Computed values

Calculations on tetragonal Si$_3$GeSn$_2$ in #119 (+1% biaxial strain parallel to (001)) with r²SCAN yield an a of 4.184 Å, a c-axis lattice parameter of 17.46 Å, a ρ of 4.285 g/cm^3, a ⟨d$_{NN}$⟩ of 2.529 Å, a minimum first-shell coordination distance d$_{min}$ of Sn of 2.586 Å and a longest center-to-vertex distance in the Sn coordination polyhedron of 2.589 Å. Calculations on orthorhombic GaIn$_3$P$_4$ in #31 with r²SCAN yield a ρ of 4.603 g/cm^3, a ⟨d$_{NN}$⟩ of 2.436 Å, an a of 8.173 Å, a b of 7.072 Å, a c-axis lattice parameter of 6.717 Å and an average P-site bond length (4 nearest neighbors) of 2.509 Å. With GGA-PBEsol, we obtain for trigonal Sn$_2$GeSi$_5$ in #156 (+1.6% biaxial strain parallel to (0001)) (remark: without LO-TO splitting) a highest-frequency Γ mode without LO–TO splitting of 445 cm⁻¹. Calculations on rhombohedral MgCrCl$_6$ in #148 with GGA-PBEsol yield an average DOS within approximately ±0.2 eV of the Fermi level of 0.524 states/eV per atom, a spin polarisation near the Fermi level of 99.92 %, a polycrystalline shear modulus in the Voigt-Reuss-Hill approximation of 21.70 GPa, an E$_{Hill}$ of 53.45 GPa, a stiffness matrix element C11 of 57.11 GPa and a stiffness matrix element C12 of 13.77 GPa. Experiment gives NbAs (I41md) a volume of 17.39 Å³/atom (diffraction). With PET-MAD-S 1.6 (machine-learned potential), we obtain for tetragonal NbAs in #129 a volume per atom of 17.3 Å³/atom. With r2SCAN+SOC, we obtain for Nb2InC in R3m a formation enthalpy of -0.55 eV atom⁻¹. With HSE, we obtain for monoclinic Ca$_2$O$_2$Cl$_3$ in #12 (uniaxial strain ∥ [100]: -3%, transverse dimensions constant) (remark: without LO-TO splitting) a highest-frequency Γ mode without LO–TO splitting of 1229 cm⁻¹. Calculations on tetragonal LaLi$_4$Ag$_2$ in #139 with HSEsol+SOC yield an average DOS within approximately ±0.2 eV of the Fermi level of 0.484 states/eV per atom. With rSCAN, we obtain for tetragonal TiAgGa$_2$ in #123 a volume per atom of 15.8 Å³/atom. Calculations on Rh2CuSi in Fm-3m with r2SCAN+rVV10 yield a volume per atom of 12.3 Å³/atom. Calculations on monoclinic TlNbO$_4$ in #13 with vdW-DF2 yield a volume per atom of 14.0 Å³/atom. With DFT-LDA, we obtain for rhombohedral Mg$_2$STe in #160 a computed VBM–CBM gap of 1.35 eV.